r2SCAN gives SbB4P3As2 [R3m] (at 6 GPa) a cell volume per atom of 14.4 Å³ per atom.
LDA predicts that CdBe3S3Se [R3m] has a cell volume per atom of 16.7 Å³ per atom.
r2SCAN predicts that Li2SiS3 [Cmc21] has a cell volume per atom of 19.6 Å³ per atom.
LDA gives potassium scandium oxide (KScO2) [P63/mmc] a cell volume per atom of 12.9 Å³ per atom.
PET-OMAD-S+D3(BJ) (machine-learned potential) gives Zn4BeSeTe4 [Imm2] (biaxial ε∥ = -0.75%, (001) plane) a cell volume per atom of 24.5 Å³ per atom.
SCAN gives ordered Sn0.25Ge0.5Si0.25O2 [Cmmm] a cell volume per atom of 9.6 Å³ per atom.
r2SCAN gives intermetallic TaPt [Pmma] a cell volume per atom of 16.2 Å³ per atom.
LDA predicts that intermetallic V2Ni3 [I4/mmm] has a cell volume per atom of 10.9 Å³ per atom.
PET-MAD-S 1.6 (machine-learned potential) gives strontium silver hafnium selenide (Sr2Ag2HfSe5) [C2/m] a cell volume per atom of 25.3 Å³ per atom.
PBEsol gives ordered Zn0.5Cd0.5HOCl [P3m1] a cell volume per atom of 13.6 Å³ per atom.
r²SCAN+rVV10 predicts that magnesium copper lead telluride (MgCu2PbTe4) [I-42m] has a cell volume per atom of 30.3 Å³ per atom.
MACE-MPA-0 (machine-learned potential) predicts that hafnium indium nitride (HfIn3N4) [Pm-3m] has a cell volume per atom of 12.9 Å³ per atom.
r²SCAN+D3(BJ) predicts that ordered InTe0.5Se0.5 [Cm] (uniaxial [010] strain of +1%) has a cell volume per atom of 30.1 Å³ per atom.
rVV10 predicts that MgSbO2F [P21/m] (uniaxial [001] strain of +1%) has a cell volume per atom of 13.9 Å³ per atom.
PBEsol predicts that TaCo2Al [Fm-3m] (-1.5% uniaxial strain along [110]) has a cell volume per atom of 12.7 Å³ per atom.
HSE06 predicts that Pd3In [Pm-3m] has a cell volume per atom of 16.0 Å³ per atom.
HSE06 predicts that β-AgMgSb has a cell volume per atom of 22.3 Å³ per atom. As measured, AgMgSb (I-4c2) has a volume of 22.27 Å³/atom (diffraction).
HSE06 predicts that magnesium tin bromide (MgSnBr6) [R-3] has a cell volume per atom of 29.2 Å³ per atom.
HSE06 gives MgRbH2F [P4/mmm] a cell volume per atom of 13.8 Å³ per atom.
AM05 predicts that intermetallic CsNa2Au3Bi2 [R-3m] has a cell volume per atom of 28.9 Å³ per atom.
PET-MAD-S 1.6 (machine-learned potential) predicts that tungsten titanium silicide (WTiSi) [Pmmn] has a cell volume per atom of 15.4 Å³ per atom.
MACE-MPA-0 (machine-learned potential) gives AlSr2AsO6 [Fm-3m] a cell volume per atom of 11.1 Å³ per atom.
SCC-DFTB (tight binding) gives Si [C2/m] (uniaxial [100] strain of +1%) a cell volume per atom of 21.3 Å³ per atom. As measured, unstrained Si (Fd-3m) has a volume of 20.02 Å³/atom (diffraction).
LAK predicts that magnesium scandium carbide (MgSc3C) [Pm-3m] has a cell volume per atom of 20.0 Å³ per atom.